Simulation summary

Q: What does DFT (LDA) give for ordered AlTe0.5Se0.5 [No. 187]?
A: The electron effective mass m* is 0.55 m_e.

Q: What does DFT (LDA) give for ZnPbPAs [I212121]?
A: The mean atomic volume is 24.7 A^3/atom.

Q: What does DFT-PBEsol give for Ge2Sb2SeTe4 [Cm] (-0.8% biaxial strain in the (001) plane)?
A: The d_max from Sb to its first coordination shell is 3.127 angstrom and the strain perpendicular to the (001) plane is 0.361 %.

Q: What does SevenNet-l3i5 (machine-learned potential) give for AlNiCoMn [No. 99] (+0.75% shear strain between [110] and [001])?
A: The strain-induced change in total energy is 0.185 meV atom⁻¹ and the stress in shear is 0.664 GPa.

Q: What does DFT-PBE give for CaF2-type NiSi2 (+2% uniaxial strain along [111])?
A: The mean atomic volume is 13.6 A^3/atom.
Experimentally, unstrained NiSi2 (Fm-3m) has a volume of 13.17 Å³/atom (diffraction).

Task: estimate the AM05 result for PbHg2P2 [No. 115] (at 1.5 GPa).
Answer: mean atomic volume 22.1 A^3/atom

Task: estimate the SevenNet-l3i5 (machine-learned potential) result for In2GeSiO7 [No. 8] (-2.4% biaxial strain in the (010) plane).
Answer: strain-induced change in total energy 8.002 meV atom⁻¹ and average in-plane stress (tensile positive) -3.991 GPa

Q: What does DFT-PBE give for Sr2HfSnO6 [I4/m] (remark: doubtful)?
A: The mh* (harmonic average over directions) is 2.198 m_e.

Q: What does GFN1-xTB (tight binding) give for GeSi5 [I-4m2] (-1.5% biaxial strain in the (110) plane, other dimensions held)?
A: The lowest zone-centre optic mode frequency (negative when imaginary) is 90.50 cm-1.

Q: What does SevenNet-l3i5 (machine-learned potential) give for Hg2AuPtGe2 [No. 166] (remark: without LO-TO splitting)?
A: The highest phonon wavenumber at q = 0 (without LO–TO splitting) is 136 cm-1.

Q: What does HSE06@PBE give for SnMgO2 [No. 11]?
A: The computed minimum vertical band gap is 3.171 eV.

Q: What does HSE06@PBE give for CaH2GeO4 [No. 122]?
A: The computed minimum vertical band gap is 6.249 eV.

Q: What does DFT-PBEsol give for Cu2MnSn [Cmcm] (-0.75% biaxial strain in the (100) plane)?
A: The mean atomic volume is 14.1 A^3/atom.
In the lab, unstrained Cu2MnSn (Fm-3m) shows a volume of 14.72 Å³/atom (diffraction).

Q: What does DFT-PBEsol give for MgVAsO6 [Cm] (+0.75% uniaxial strain along [001])?
A: The mean atomic volume is 12.5 A^3/atom.

Q: What does DFT-r2SCAN give for CoLiRbO2 [No. 66]?
A: The maximum site-projected spin moment is 2.490 μB.

Q: What does DFT-PBE give for Hg4TeSeS2 [No. 8] (remark: doubtful: it includes the strain energy of another functional's geometry)?
A: The ΔHf is -0.17 eV/atom.

Task: estimate the DFT-PBEsol result for Mo6W [No. 69] (+2.25% biaxial strain in the (001) plane, other dimensions held).
Answer: density of states within about 0.2 eV of the Fermi energy 0.580 states/eV per atom, strain-induced change in total energy 28.95 meV atom⁻¹ and average in-plane stress (tensile positive) 13.08 GPa

Task: estimate the rev-vdW-DF2 result for SnCdSeTe [Pm].
Answer: density of states within about 0.2 eV of the Fermi energy 0.197 states/eV per atom

Q: What does DFT-PBEsol give for Al2ScLuO6 [No. 121] (on the lattice of LaScAl2O6) (remark: without LO-TO splitting)?
A: The highest phonon wavenumber at q = 0 (without LO–TO splitting) is 749 cm-1.

Task: estimate the DFT-r2SCAN result for AlNb3C2 [No. 194] (-2% biaxial strain in the (0001) plane).
Answer: computed Eg 0.00 eV

Task: estimate the DFT-PBE result for MgSiAs2 [No. 166].
Answer: lowest zone-centre optic mode frequency (negative when imaginary) 120.5 cm-1

Task: estimate the revPBE result for WO3 [No. 63] (-3% uniaxial strain along [100]).
Answer: computed Eg 1.28 eV
Experimentally, unstrained WO3 (P21/c) has a band gap of 2.7 eV.

Task: estimate the DFT-PBE result for T′-Ni3La4O8 (+2% biaxial strain in the (001) plane).
Answer: maximum site-projected spin moment 0.594 μB, strain-induced change in total energy 10.89 meV atom⁻¹ and average in-plane stress (tensile positive) 6.176 GPa

Task: estimate the MACE-MPA-0 (machine-learned potential) result for TiWO5 [Amm2] (+1.5% biaxial strain in the (100) plane).
Answer: strain-induced change in total energy 7.653 meV atom⁻¹ and average in-plane stress (tensile positive) 5.792 GPa